crystal	space group	case	theory	remark	calculated band gap [eV]	measured
Mg2Zn4TeSSe4	C2/m	-	HISS	doubtful	0.5	-
fluorite-type AuIn2	-	-1.6% [111] uniaxial strain	HSE	-	0.0	unstrained AuIn2 (Fm-3m): band gap = 0 eV (a metal, no gap)
trigonal TiPtTe4	P-3m1	-	r²SCAN+D3(BJ)-ATM	-	0.0	-
cubic RbKBr2	Fm-3m	-	HSE	-	5.1	-
trigonal Lu3As2Bi	P-3m1	-	HISS	-	0.0	-
trigonal CoCu2In2	P3m1	-	r²SCAN	-	0.0	-
fcc Ir	Fm-3m	+1.6% biaxial strain in the (111) plane	GGA-PBEsol	-	0.0	unstrained Ir (fcc, Fm-3m): band gap = 0 eV (a metal, no gap)
triclinic Ba2TlInBr5Cl	P1	-	evGW@r²SCAN	-	5.9	-
Rb2MgZnF6	Fm-3m	-	GGA-PBEsol	-	5.5	-
monoclinic WMoNi2	Pm	-	rSCAN	-	0.0	-
cubic Ba2TlTaO6	Fm-3m	-1.6% [001] uniaxial strain	r²SCANh	-	3.8	-
monoclinic Pb4Hg2Se2TeS3	C2	-	HSE	-	0.9	-
P4Te3	R-3m	at 1.5 GPa	HISS	-	0.0	-
trigonal AlSnTe3	P-31m	(0001) biaxial strain, ε = +2%	RS-DDH	-	0.7	-
alpha-arsenic(III) telluride	-	under biaxial strain of +2% in the (001) plane, other dimensions fixed	SCAN+rVV10	-	0.4	unstrained As2Te3 (C2/m): band gap = 0.43 eV
tetragonal Ta6W4CuRh	I4/mmm	-	HSE	-	0.0	-
rhombohedral V2RhC	R3m	-	r²SCAN+SOC	-	0.0	-
monoclinic CuTaO3	C2/m	-	RS-DDH	-	3.4	CuTaO3 (R-3c): band gap = 2.23 eV (powder, diffuse reflectance)
ScGeSe3	Cmc21	+1% biaxial strain in the (010) plane	r²SCAN+rVV10	-	0.0	-
tetragonal Cu3BiS4	I-42m	-	TM	-	0.0	-
triclinic CaMg3Bi2N6	P1	-	r²SCANh+SOC	-	1.6	-
orthorhombic Zr2AgGa	Pmm2	-	HSE	-	0.0	-
BaCaAu4Si4	Cmmm	-	r²SCAN	-	0.0	-
HfTi2WN4	Pmm2	-	HSE	-	0.0	-